Calculated properties

Measurements on bulk Ti2Te2P (rhombohedral tetradymite type, R-3m) find a band gap of 0 eV (metallic, no gap).
Q: What does rev-vdW-DF2 give for a 2D sheet of Ti2Te2P in R-3m (N = 3 layers)?
A: The calculated band-gap energy is 0.00 eV.

Q: What does LAK give for a 2D sheet of Bi4Sb2Te9?
A: The ionisation energy is 5.10 eV.

Q: What does DFT (PBE) give for a sheet of In4TeSe2S in Cm (2 layers) (remark: doubtful)?
A: The CBM depth below vacuum is 4.07 eV.

Task: estimate the HSE06@PBE result for the S_{Mo}^0 defect in a sheet of moly disulfide (MoS2) (36-atom host supercell).
Answer: ionisation energy 5.60 eV

Q: What does DFT (PBE) give for a 2D sheet of WSTe in P-3m1 (N = 5 layers) (remark: doubtful)?
A: The ionisation energy is 4.94 eV.

Task: estimate the DFT (PBE) result for Ta5NbC6 in C2/m.
Answer: shortest interatomic distance 2.220 Å

Q: What does DFT-LDA give for the V_{Cs}^0 defect in CsCu2Br3 in Cmcm (pure-element reservoirs, 24-atom supercell) (remark: doubtful: it includes the strain energy of another functional's geometry)?
A: The E_f is 4.04 eV.

Task: estimate the r2SCAN meta-GGA result for a 2D sheet of BiSbSe3 (remark: doubtful).
Answer: CBM depth below vacuum 4.95 eV

Task: estimate the DFT-LDA result for the H_{i}^0 defect in Hf3ZrS8 in P-3m1 (pure-element reservoirs, 36-atom supercell) (remark: doubtful: it includes the strain energy of another functional's geometry).
Answer: E_f 0.41 eV

Q: What does r2SCAN meta-GGA give for a 2D sheet of V2Cl2FBr3 (remark: doubtful)?
A: The ionisation energy is 6.48 eV.

Task: estimate the DFT (PBE) result for BaNbO3 in P6_3/mmc.
Answer: DOS within ~0.4 eV of E_F 0.220 states/eV per atom

Task: estimate the DFT (PBEsol) result for Cu3TaTe2Se2 in Cmm2.
Answer: average distance from Se to its 4 nearest neighbors 2.439 Å

Q: What does PBE+D3(BJ) give for the (110) surface of Au in Im-3m (6.9 Å film)?
A: The DOS within ~0.2 eV of E_F is 0.296 states/eV per atom.

Q: What does DFT (PBEsol) give for the V_{Ge}^0 defect (site 3 of 3) in Ge3Si5 in P3m1 (32-atom supercell, Ge-rich conditions)?
A: The E_f is 3.00 eV.

Q: What does DFT (PBEsol) give for Li3AgCl3Br in I4mm (remark: doubtful: it includes the strain energy of another functional's geometry)?
A: The formation energy is -1.51 eV/atom.

Q: What does r2SCAN meta-GGA give for a sheet of ZrVSe2Te2 in Pm (1 layer)?
A: The magnetization M is 0.26 Bohr magnetons per atom.

Task: estimate the rev-vdW-DF2 result for the V_{S}^0 defect in 2H-tantalum disulphide (24-atom supercell, Ta-rich conditions).
Answer: E_f 1.11 eV

Q: What does DFT (PBE) give for the Pb_{In} defect in Sc2InN3 in P-3m1 (1 in every 6 substituted)?
A: The ΔE_sub is 2.14 eV.

Task: estimate the r2SCAN meta-GGA result for the (100) surface of MgBi2O6 in P4_2/mnm (thickness t = 9.7 Å).
Answer: mean NN distance 2.052 Å, slab thickness between the outermost nuclei 9.402 Å and shortest interatomic distance 1.977 Å

Task: estimate the DFT (PBEsol) result for the B_{C} defect in TaNbC2 in R-3m (1 in every 14 substituted).
Answer: a-axis lattice constant 3.149 Å, c-axis lattice parameter 15.43 Å, average distance from the dopant site to its 6 nearest neighbors 2.246 Å and change in average atomic volume 0.570 %

Q: What does DFT-LDA give for the (110) surface of chalcopyrite AISe (thickness t = 10.9 Å)?
A: The CBM depth below vacuum is 4.79 eV.

When CdTe (F-43m) is measured, the band gap is 1.45 eV (bulk).
Task: estimate the HSE06 hybrid DFT result for cadmium(II) telluride (CdTe).
Answer: calculated band-gap energy 1.42 eV

When bulk KCl (Fm-3m) is measured, the band gap is 8.4 eV (direct).
Task: estimate the DFT (PBE) result for the (110) surface of muriate of potash (KCl) (thickness t = 13.5 Å).
Answer: calculated minimum vertical band gap 4.345 eV

In the lab, CoNi3 (alloy, Fm-3m) shows an ordered moment of 1.9 μB (for Co, neutron diffuse scattering).
Q: What does DFT (PBEsol) give for L12 CoNi3 in Pm-3m?
A: The DOS within ~0.4 eV of E_F is 1.388 states/eV per atom, the electron spin polarization in an energy window around E_F is -72.68 % and the largest atomic spin magnetic moment is 1.676 μ_B.